[r2SCAN] ordered Ga0.625Al0.375Bi (space group Amm2): calculated band gap = 0.00 eV
[PBEsol] CoNi2InSb (space group P-6m2), +0.75% uniaxial strain along [1-100]: calculated band gap = 0.00 eV
[mBJ] ZrSiO4 (space group Pmmm): calculated band gap = 2.69 eV; vs experimental value: ZrSiO4 (I41/amd): band gap 7.1 eV (estimate from synchrotron-excited luminescence spectra)
[HSE06] PbSn2HgS4 (space group Cmmm): calculated band gap = 0.00 eV